Calculated properties

Q: What does PBE+D3(BJ) give for LiNO3 in R3m?
A: The theoretical energy band gap is 2.52 eV.

Task: estimate the GGA-PBE result for the ruthenium germanide Ru3Ge in Pm-3m.
Answer: theoretical energy band gap 0.00 eV

Task: estimate the GGA-PBEsol result for the aluminum nitride AlN (uniaxially strained by +0.5% along [1-100]).
Answer: theoretical energy band gap 4.08 eV
In the lab, unstrained AlN (P63mc) shows a band gap of 5.9 eV.

Q: What does GW (G0W0 from PBE) give for 2H-SnS2 ((0001)-plane biaxial strain: +1%)?
A: The theoretical energy band gap is 1.93 eV.
When SnS2 (P-3m1) is measured, the band gap is 2.28 eV (single crystal, p-type, halogen-free vapor transport, 5% excess sulfur).

Task: estimate the LDA result for BaSrCa2Sn2 intermetallic in Pmn21 (+5.4% shear deformation between [001] and [100]).
Answer: theoretical energy band gap 0.29 eV

Q: What does PBE+D3(BJ) give for the tungsten molybdenum rhenium sulfide W2MoReS8 in P-6m2?
A: The theoretical energy band gap is 0.00 eV.

Q: What does GW (G0W0 from LDA) give for the indium scandium nitride InScN2 in P3m1 (external pressure of 6 GPa)?
A: The theoretical energy band gap is 2.38 eV.

Q: What does GGA-PBEsol give for cubic perovskite CaSnO3 in Pm-3m?
A: The theoretical energy band gap is 1.67 eV.
As measured, CaSnO3 (Pnma) has an optical gap of 4.44 eV (at an unstated temperature).